Computed values

compound & symmetry & measured & method & remark & result \\
\hline
tetragonal MgF$_{2}$ & - & a = 4.64, c = 3.06 Å (rutile) & r²SCAN & - & unit cell dimension a 4.629 Å; c-axis length 3.053 Å \\
Mg$_{2}$GeSe$_{4}$ & Pnma & - & r²SCAN & - & unit cell dimension a 13.490 Å; lattice parameter b 7.844 Å; c-axis length 6.335 Å \\
NbBr$_{5}$ & P$\bar{1}$ & - & HSE & - & unit cell dimension a 7.420 Å; lattice parameter b 7.961 Å; c-axis length 10.215 Å; angle between the b and c axes 110.44 deg; angle β between lattice vectors a and c 89.92 deg; lattice angle γ 117.60 deg \\
alpha-Tb & - & a = 3.601, c = 5.693 Å (α (hcp), 293 K) & rVV10 & - & unit cell dimension a 3.624 Å; c-axis length 5.686 Å \\
Zn$_{2}$In$_{2}$S$_{5}$ & R3m & a = 3.85, c = 46.27 Å (IIIa, 300 K) & MS2 & - & unit cell dimension a 3.869 Å; c-axis length 45.793 Å \\
YNiAl$_{2}$ & Cmcm & - & rVV10 & - & unit cell dimension a 4.070 Å; lattice parameter b 10.290 Å; c-axis length 6.877 Å \\
RhGa$_{3}$ & P4$_{2}$/mnm & a = 6.481, c = 6.527 Å (powder XRD) & r²SCAN & - & unit cell dimension a 6.487 Å; c-axis length 6.588 Å \\
L12 YPt3 & Pm-3m & a = 4.075 Å (ordered Cu3Au type) & HSE & - & unit cell dimension a 4.086 Å \\
tetragonal U$_{3}$Si & - & a = 6.033, c = 8.69 Å (diffraction) & revPBE & - & unit cell dimension a 6.034 Å; c-axis length 8.556 Å \\
LuAu$_{2}$ & I4/mmm & a = 3.623, c = 8.875 Å (MoSi2 type) & vdW-DF-cx & - & unit cell dimension a 3.620 Å; c-axis length 8.869 Å \\
half-Heusler LuPtBi & F-43m & a = 6.578 Å (single crystal, X-ray diffraction) & r2SCAN+D3 & - & unit cell dimension a 6.586 Å \\
cubic Gd$_{2}$O$_{3}$ & - & a = 10.813 Å & B3LYP & - & unit cell dimension a 10.897 Å \\
bcc Mo & - & a = 3.15 Å & optB88-vdW & - & unit cell dimension a 3.161 Å \\
C49 ZrSi$_{2}$ & - & a = 3.72, b = 14.76, c = 3.67 Å (diffraction, on the paper's own axes) & vdW-DF3-opt2 & - & unit cell dimension a 3.693 Å; lattice parameter b 14.754 Å; c-axis length 3.670 Å \\
CdI2-type SnSe$_{2}$ & - & a = 3.811, c = 6.137 Å (powder X-ray diffraction) & AM05 & it relaxed far from the starting structure & unit cell dimension a 3.812 Å; c-axis length 11.443 Å \\
CaNb2O6 & Pbcn & a = 14.926, b = 5.752, c = 5.204 Å (diffraction, on the paper's own axes) & BEEF-vdW & - & unit cell dimension a 15.123 Å; lattice parameter b 5.948 Å; c-axis length 5.264 Å \\
perovskite GdMnO$_{3}$ & - & a = 5.866, b = 7.431, c = 5.318 Å (diffraction, on the paper's own axes) & PBE0 & - & unit cell dimension a 5.906 Å; lattice parameter b 7.387 Å; c-axis length 5.329 Å \\
RbPb$_{2}$Cl$_{5}$ & P2$_{1}$/c & - & PBE+D3 & - & unit cell dimension a 8.997 Å; lattice parameter b 7.985 Å; c-axis length 12.577 Å; angle β between lattice vectors a and c 90.17 deg \\
Tl$_{4}$Ta$_{2}$S$_{11}$ & P$\bar{1}$ & - & r2SCAN+D3 & - & unit cell dimension a 7.742 Å; lattice parameter b 8.890 Å; c-axis length 13.269 Å; angle between the b and c axes 72.90 deg; angle β between lattice vectors a and c 88.83 deg; lattice angle γ 85.87 deg \\
kyawthuite (BiSbO$_{4}$) & - & b = 4.878 Å (single crystal, single-crystal XRD, on the paper's own axes) & r2SCAN+D3 & - & unit cell dimension a 12.012 Å; lattice parameter b 4.904 Å; c-axis length 5.464 Å; angle β between lattice vectors a and c 105.60 deg \\
omeiite (OsAs$_{2}$) & - & a = 5.412, b = 6.19, c = 3.013 Å (on the paper's own axes) & revPBE & - & unit cell dimension a 5.490 Å; lattice parameter b 6.272 Å; c-axis length 3.063 Å \\
FeTe$_{2}$O$_{5}$Br & P2$_{1}$/c & - & HSE06+D3 & D3 may have made this false & unit cell dimension a 13.281 Å; lattice parameter b 6.558 Å; c-axis length 14.172 Å; angle β between lattice vectors a and c 108.45 deg \\
NaSc(SeO3)2 & Pnma, no. 62 & a = 12.807, b = 5.465, c = 8.141 Å (298 K, diffraction, on the paper's own axes) & BLYP & - & unit cell dimension a 13.282 Å; lattice parameter b 5.613 Å; c-axis length 8.412 Å \\
1T-CrTe$_{2}$ & - & a = 3.796, c = 6.026 Å (1.6 K, neutron powder diffraction) & GGA-PBEsol & - & unit cell dimension a 3.750 Å; c-axis length 5.986 Å \\